Calculated properties

| formula | symmetry | system | measured | theory | remark | result |
|---|---|---|---|---|---|---|
| Ga2InN3 | P3m1 | - | Ga2InN3 (alloy, P63mc): electron mobility = 30 cm²/(V s) (film, doped, 300 nm, 1.7e+19 carriers per cm³, in the basal plane, 295 K, Hall mobility, mid-infrared optical Hall effect), electron mobility = 65 cm²/(V s) (film, doped, 300 nm, 1.7e+19 carriers per cm³, along c, 295 K, Hall mobility, mid-infrared optical Hall effect) | PBEsol on HSE06 bands with spin–orbit coupling | - | electron mobility averaged over all directions at 300 K 1951 cm2/V·s; basal-plane electron mobility at 300 K 1810 cm2/V·s; μe,∥c (300 K) 2233 cm2/V·s; hole mobility μh at 300 K (averaged over directions) 47.91 cm2/V·s; mobility of holes parallel to the basal plane at T = 300 K 65.67 cm2/V·s; hole mobility parallel to c at T = 300 K 12.39 cm2/V·s |
| cubic gallium antimonide | - | biaxially strained by -0.75% in the (110) plane | unstrained GaSb (F-43m): hole mobility = 0.085 m²/(V s) (300 K, pure); unstrained GaSb (cubic, F-43m): electron mobility = 4000 cm²/(V s) (300 K) | PBEsol on HSE06 bands with spin–orbit coupling | - | electron mobility averaged over all directions at 300 K 8279 cm2/V·s; directionally averaged electron mobility in the plane of the applied strain at T = 300 K 8069 cm2/V·s; electron mobility perpendicular to the strained plane at 300 K 8699 cm2/V·s; hole mobility μh at 300 K (averaged over directions) 1401 cm2/V·s; mean μp within the strained plane at T = 300 K 1713 cm2/V·s; p-type carrier mobility at 300 K, perpendicular to the plane of applied strain 776.1 cm2/V·s |
| KYS2 | R-3m | P = 6 GPa | - | PBEsol on HSE06 bands with spin–orbit coupling | - | electron mobility averaged over all directions at 300 K 59.45 cm2/V·s; basal-plane electron mobility at 300 K 64.40 cm2/V·s; μe,∥c (300 K) 49.55 cm2/V·s; hole mobility μh at 300 K (averaged over directions) 37.00 cm2/V·s; mobility of holes parallel to the basal plane at T = 300 K 46.64 cm2/V·s; hole mobility parallel to c at T = 300 K 17.73 cm2/V·s |
| CdH2O2 | P-3m1 | - | - | PBEsol on HSE06 bands with spin–orbit coupling | - | electron mobility averaged over all directions at 300 K 103.3 cm2/V·s; basal-plane electron mobility at 300 K 115.5 cm2/V·s; μe,∥c (300 K) 79.02 cm2/V·s |
| wurtzite ZnO | P63mc | +2.25% uniaxial strain along [0001] | unstrained ZnO (P63mc): electron mobility = 205 cm²/(V s) (298 K, Hall mobility) | PBEsol on HSE06 bands with spin–orbit coupling | - | electron mobility averaged over all directions at 300 K 320.2 cm2/V·s; electron mobility along the stress direction at 300 K 299.8 cm2/V·s; average electron mobility perpendicular to the stress at 300 K 330.4 cm2/V·s |
| magnesia | Fm-3m | applied [001]–[110] shear of +1.12% | unstrained MgO (rocksalt, Fm-3m): electron mobility = 10 cm²/(V s) (300 K, Hall mobility) | PBEsol on HSE06 bands with spin–orbit coupling | - | electron mobility averaged over all directions at 300 K 296.2 cm2/V·s |
| BN | F-43m | +1% biaxial strain in the (111) plane | BN (cubic, F-43m): hole mobility = 500 cm²/(V s) (300 K, p-type, acceptor concentration 5e18 cm-3); BN (zincblende, F-43m): electron mobility = 200 cm²/(V s) (n-type, highest achieved, donor density 6e16 cm-3) | PBEsol on HSE06 bands with spin–orbit coupling | - | electron mobility averaged over all directions at 300 K 977.7 cm2/V·s; directionally averaged electron mobility in the plane of the applied strain at T = 300 K 954.3 cm2/V·s; electron mobility perpendicular to the strained plane at 300 K 1024 cm2/V·s; hole mobility μh at 300 K (averaged over directions) 347.4 cm2/V·s; mean μp within the strained plane at T = 300 K 219.9 cm2/V·s; p-type carrier mobility at 300 K, perpendicular to the plane of applied strain 602.4 cm2/V·s |
| wurtzite GaN | P63mc | -2% biaxial strain in the (0001) plane | unstrained GaN (2H, P63mc): electron mobility = 900 cm²/(V s); unstrained GaN (P63mc): hole mobility = 0.001 m²/(V s) (298 K, low field) | PBEsol on HSE06 bands with spin–orbit coupling | - | electron mobility averaged over all directions at 300 K 1549 cm2/V·s; directionally averaged electron mobility in the plane of the applied strain at T = 300 K 1532 cm2/V·s; electron mobility perpendicular to the strained plane at 300 K 1582 cm2/V·s; hole mobility μh at 300 K (averaged over directions) 74.03 cm2/V·s; mean μp within the strained plane at T = 300 K 86.47 cm2/V·s; p-type carrier mobility at 300 K, perpendicular to the plane of applied strain 49.16 cm2/V·s |
| AlB3N4 | P-4m2 | biaxially strained by -2.25% in the (100) plane | - | PBEsol on HSE06 bands with spin–orbit coupling | - | electron mobility averaged over all directions at 300 K 377.2 cm2/V·s; directionally averaged electron mobility in the plane of the applied strain at T = 300 K 413.0 cm2/V·s; electron mobility perpendicular to the strained plane at 300 K 305.6 cm2/V·s; hole mobility μh at 300 K (averaged over directions) 73.03 cm2/V·s; mean μp within the strained plane at T = 300 K 102.0 cm2/V·s; p-type carrier mobility at 300 K, perpendicular to the plane of applied strain 15.20 cm2/V·s |
| 3C-silicon carbide | F-43m | biaxially strained by -1.2% in the (001) plane | unstrained SiC (3C, F-43m): electron mobility = 1000 cm²/(V s) (300 K, Hall mobility), hole mobility = 0.004 m²/(V s) (300 K) | PBEsol on HSE06 bands with spin–orbit coupling | - | electron mobility averaged over all directions at 300 K 2423 cm2/V·s; directionally averaged electron mobility in the plane of the applied strain at T = 300 K 2072 cm2/V·s; electron mobility perpendicular to the strained plane at 300 K 3125 cm2/V·s; hole mobility μh at 300 K (averaged over directions) 254.0 cm2/V·s; mean μp within the strained plane at T = 300 K 266.8 cm2/V·s; p-type carrier mobility at 300 K, perpendicular to the plane of applied strain 228.3 cm2/V·s |
| ordered Mg0.5Zn0.5O | R-3m | [1-100] axis strained uniaxially by -0.8% | - | PBEsol on HSE06 bands with spin–orbit coupling | - | electron mobility averaged over all directions at 300 K 233.0 cm2/V·s; electron mobility along the stress direction at 300 K 225.2 cm2/V·s; average electron mobility perpendicular to the stress at 300 K 236.9 cm2/V·s |
| zincblende zinc telluride | - | - | electron mobility = 340 cm²/(V s) (zincblende, 300 K), hole mobility = 100 cm²/(V s) (zinc blende, approximate) | PBEsol on HSE06 bands with spin–orbit coupling | - | electron mobility averaged over all directions at 300 K 1431 cm2/V·s; directionally averaged electron mobility in the plane of the applied strain at T = 300 K 1431 cm2/V·s; electron mobility perpendicular to the strained plane at 300 K 1431 cm2/V·s; hole mobility μh at 300 K (averaged over directions) 167.0 cm2/V·s; mean μp within the strained plane at T = 300 K 167.0 cm2/V·s; p-type carrier mobility at 300 K, perpendicular to the plane of applied strain 167.0 cm2/V·s |
| LiPN2 | I-42d | [100] axis strained uniaxially by -1% | - | PBEsol on HSE06 bands with spin–orbit coupling | - | electron mobility averaged over all directions at 300 K 307.2 cm2/V·s; electron mobility along the stress direction at 300 K 305.6 cm2/V·s; average electron mobility perpendicular to the stress at 300 K 308.0 cm2/V·s |
| alpha-germanium | - | P = 2 GPa | Ge (Fd-3m) at ambient pressure: electron mobility = 3900 cm²/(V s) (295 K); Ge (diamond cubic, Fd-3m) at ambient pressure: hole mobility = 0.19 m²/(V s) (298 K) | PBEsol on HSE06 bands with spin–orbit coupling | - | electron mobility averaged over all directions at 300 K 3151 cm2/V·s; hole mobility μh at 300 K (averaged over directions) 1940 cm2/V·s |
| ordered Sc0.5Al0.5N | P3m1 | - | - | PBEsol on HSE06 bands with spin–orbit coupling | - | electron mobility averaged over all directions at 300 K 84.04 cm2/V·s; basal-plane electron mobility at 300 K 110.4 cm2/V·s; μe,∥c (300 K) 31.25 cm2/V·s; directionally averaged electron mobility in the plane of the applied strain at T = 300 K 110.4 cm2/V·s; electron mobility perpendicular to the strained plane at 300 K 31.25 cm2/V·s |
| CaAlSiH | P3m1 | - | - | PBEsol on HSE06 bands with spin–orbit coupling | doubtful | electron mobility averaged over all directions at 300 K 159.0 cm2/V·s; basal-plane electron mobility at 300 K 216.7 cm2/V·s; μe,∥c (300 K) 43.63 cm2/V·s |